Simulation summary

* wurtzite InN (P6_3mc): HSEsol calculated band gap 0.5 eV; vs experiment: band gap 0.69 eV
* Si3Ge3N8 (C2): DFT (PBEsol) calculated band gap 2.9 eV
* ZrHfS4 (P-3m1), -1.6% isotropic strain within the (0001) plane: DFT-LDA calculated band gap 0.4 eV
* Hf2SrBaO6 (Amm2): hybrid DFT (HSE06) calculated band gap 5.2 eV
* HfTi3N4 (Cmmm), +3% biaxial strain in the (100) plane, other dimensions held: DFT (r2SCAN) calculated band gap 0.0 eV
* CsCl-type SiRu (Pm-3m), cell parameters taken from AlRu: LDA (VWN) calculated band gap 0.0 eV; vs experiment: unstrained SiRu (P213): band gap 0.31 eV (activated resistivity)
* CuMg3O4 (Cm): DFT-LDA calculated band gap 0.0 eV
* GaIn2NSb2 (P3m1): HSEsol calculated band gap 0.0 eV
* AuAg7InGa (Pm): DFT (PBEsol) calculated band gap 0.0 eV
* GeHf2O6 (C222), +1% isotropic strain within the (100) plane: hybrid DFT (HSE06) calculated band gap 5.9 eV
* BiSbTe3, 2D sheet: DFT (PBE) calculated band gap 0.7 eV
* BaSrTi2O6 (R3m), -2% biaxial strain in the (0001) plane: GW (G0W0@PBE) calculated band gap 3.3 eV; vs experiment: Ba0.5Sr0.5TiO3 (alloy, Pm-3m): optical gap 3.96 eV (film)
* 1T-SnSe2, uniaxial strain ∥ [1-100]: -1.5%: PBE+D3(BJ) calculated band gap 0.3 eV; vs experiment: unstrained SnSe2 (CdI2 type (C6), P-3m1): band gap 1.0 eV (indirect)
* Na3OI (Pm-3m), +2.4% isotropic strain within the (001) plane: GW (G0W0@PBE) calculated band gap 3.0 eV
* rock-salt RbCl (Fm-3m): HSE06@PBE calculated band gap 6.2 eV; vs experiment: band gap 8.2 eV (NaCl type)
* ZrCrCN (R3m), cell parameters taken from CrTiCN: DFT (PBE) calculated band gap 0.0 eV